formula & symmetry & theory & mean atomic volume [Å³/atom] & lab value \\
\hline
HfSiO4 & I-4m2 & DFT-PBE & 11.5 & HfSiO4 (I41/amd): volume = 10.73 Å³/atom (diffraction) \\